Computed values

Sr2ZnBi2 (space group Ibam), -1.2% uniaxial strain parallel to [001]; SevenNet-l3i5 (machine-learned potential); elastic strain energy 0.500 meV per atom; uniaxial stress (+ tensile, − compressive) -0.394 GPa
AgCuAsS3 (space group Cc); DFT (PBE); E_f -0.10 eV atom⁻¹
MnFeCo2Ni4 (space group Pmm2), biaxially strained by +1% in the (010) plane; PET-OMat-S (machine-learned potential); elastic strain energy 1.294 meV per atom; direction-averaged in-plane stress σ_ip (positive for tension) 1.802 GPa
CeSnO4 (space group C2/c); SevenNet-0 (machine-learned potential); lowest ω_opt(Γ) (< 0 if imaginary) 103.0 cm^-1
B2 TiRu (space group Pm-3m), -1.6% biaxial strain in the (001) plane; r2SCAN meta-GGA; volume 14.1 Å³/atom; vs measured: unstrained TiRu (Pm-3m): volume = 14.47 Å³/atom (diffraction)
LuTi2S4I (space group P4/mmm); DFT (PBEsol); E_f -1.32 eV atom⁻¹
MnMo3P4 (space group P-6m2); MACE-MPA-0 (machine-learned potential); volume 13.7 Å³/atom
Pb8S3Se3Te2 (space group Pm); revTPSS; effective mass of electrons 0.35 m_0
CuNiO2 (space group P4/mmm); MACE-MPA-0 (machine-learned potential); volume 9.5 Å³/atom
ordered Zr0.5Ti0.5Se2 (space group I-4m2), +1.5% uniaxial strain parallel to [100]; DFT (PBEsol); volume 23.7 Å³/atom; vs measured: unstrained Zr0.5Ti0.5Se2 (P2/m): volume = 23.13 Å³/atom (diffraction)
Ta3NbCN3 (space group Cm); PET-OMAD-S (machine-learned potential); volume 13.1 Å³/atom
ordered Sn0.5Ge0.25Si0.25 (space group P-4m2); PET-OMat-S (machine-learned potential); Voigt–Reuss–Hill shear modulus 30.99 GPa; Young's modulus (Voigt–Reuss–Hill average) 76.42 GPa; second-order elastic constant C11 94.60 GPa; second-order elastic constant C12 15.86 GPa; second-order elastic constant C13 33.09 GPa; second-order elastic constant C33 76.23 GPa
ZnCl2 (space group P42/nmc); PBE0; calculated E_g 6.09 eV
La2CuIn (space group P4/mmm), on the lattice of La2CuAl; DFT (PBEsol); electronic density of states near the Fermi level (within about 0.2 eV) 1.116 states/eV per atom; mean magnitude of the group velocity on the Fermi surface 2.686 10⁵ m/s
Ga5PAs3Sb (space group R3m), same cell size and shape as In5PAs3Sb; GFN1-xTB (tight binding); lowest ω_opt(Γ) (< 0 if imaginary) 32.39 cm^-1
MnPtSb (space group P-43m); DFT (PBEsol); volume 19.8 Å³/atom; vs measured: MnPtSb (F-43m): volume = 19.96 Å³/atom (diffraction)
AlB2-type HfB2 (space group P6/mmm); DFT (PBE) (remark: without LO-TO splitting); highest phonon wavenumber at q = 0 (without LO–TO splitting) 805 cm^-1
TiTaMo2 (space group Fm-3m); DFT (PBE); Debye temperature Θ_D from the average sound velocity 273.2 K
Mg3ZnSn2O8 (space group R-3m), +0.8% uniaxial strain along [0001]; PET-OMat-S (machine-learned potential); volume 11.8 Å³/atom
orthorhombic calcium chloride (space group Pnnm); PET-OMat-S+D3(BJ) (machine-learned potential); E_f -2.70 eV atom⁻¹; vs measured: formation enthalpy = -795 kJ/mol (298.15 K)
perovskite cesium cadmium fluoride, -2.4% biaxial strain in (001), no Poisson relaxation; DFT (PBE); elastic strain energy 11.25 meV per atom; direction-averaged in-plane stress σ_ip (positive for tension) -3.616 GPa
Na3LiNb4O12 (space group C2), biaxially strained by -1.5% in the (001) plane; r2SCAN meta-GGA; volume 13.1 Å³/atom
VSiC2 (space group P63mc); PET-MAD-S 1.6 (machine-learned potential); E_f -0.07 eV atom⁻¹
Zn7S6Se (space group Imm2); MACE-MPA-0 (machine-learned potential) (remark: without LO-TO splitting); highest phonon wavenumber at q = 0 (without LO–TO splitting) 313 cm^-1
BaCaSn2O6 (space group P4/mmm); DFT (PBEsol) (remark: doubtful); reciprocal of the direction-averaged inverse hole effective mass 1.049 m_0
GaAl2P2N (space group Imm2); DFT (PBEsol); E_f -0.50 eV atom⁻¹
ordered Ge0.25Si0.75C (space group P3m1), same cell size and shape as PbSi3C4; PET-OMat-S (machine-learned potential); Voigt–Reuss–Hill shear modulus 145.5 GPa; Young's modulus (Voigt–Reuss–Hill average) 305.4 GPa; second-order elastic constant C11 333.9 GPa; second-order elastic constant C12 27.31 GPa; second-order elastic constant C13 -5.03 GPa; second-order elastic constant C33 317.7 GPa
Ba2Mn2OSe2F2 (space group I4/mmm), spins alternating (101) planes; DFT (PBEsol); ρ 5.772 g/cc; mean distance to the closest neighbouring atom 2.470 Å
Ba2RuNbO6 (space group P4/mmm); HSE03; total magnetic moment per atom 0.11 μB/atom
WZr3Si2Ge2 (space group Pm); r2SCAN meta-GGA; Zr-site bond length averaged over the 12 nearest neighbours 3.024 Å
rock-salt LiBr (space group Fm-3m); PBE+D3; calculated E_g 5.10 eV; vs measured: optical gap = 7.2 eV (lowest absorption peak)
ordered Mg0.5Zn0.5F2 (space group Cmmm); RPBE (remark: without LO-TO splitting); highest phonon wavenumber at q = 0 (without LO–TO splitting) 475 cm^-1